PET-MAD-S 1.6 (machine-learned potential) run on 1T-PdSe2, P = 3 GPa finished: volume = 19.2 Å³ per atom [experimental value: PdSe2 (Pbca) at ambient pressure: volume 21.20 Å³/atom (diffraction)]
PET-MAD-S 1.6 (machine-learned potential) run on InGaAl6N8 (Pm, No. 6) finished: volume = 11.1 Å³ per atom
revTPSS run on YTaO4 (P-4m2, No. 115) finished: volume = 11.5 Å³ per atom [experimental value: YTaO4 (P2/c): volume 12.25 Å³/atom (diffraction)]
DFT (LDA) run on CsTlF3 (Fm-3m, No. 225), ε_biax = -1% in the (001) plane finished: volume = 20.0 Å³ per atom
DFT-PBEsol run on Ag3Cl2Br (I4/mmm, No. 139) finished: volume = 21.1 Å³ per atom
MACE-MPA-0 (machine-learned potential) run on Chevrel-phase BaMo6S8 finished: volume = 20.0 Å³ per atom [experimental value: volume 19.54 Å³/atom (177 K, diffraction)]
DFT-PBE run on Ta2Nb2CN3 (P-6m2, No. 187), ε_biax = +0.8% in the (0001) plane finished: volume = 11.2 Å³ per atom
PET-OMAD-S (machine-learned potential) run on ordered Ga0.875Al0.125P (P3m1, No. 156) finished: volume = 20.2 Å³ per atom